Calculations on Zr3Rh2Ga4 in P-6 (at 8 GPa) with r²SCAN yield a volume per atom of 16.4 Å³ per atom.
Calculations on ZnAs2 in I4_122, no. 98 with LDA yield a volume per atom of 20.3 Å³ per atom. As measured, ZnAs2 (P21/c) has a volume of 23.29 Å³/atom (diffraction).
Calculations on Hf2InC MAX phase (-3% strain applied along the [1-100] axis) with PBEsol yield a volume per atom of 16.9 Å³ per atom.
With PBEsol, we obtain for BaSrTi2O6 in P4mm, no. 99 a volume per atom of 12.2 Å³ per atom.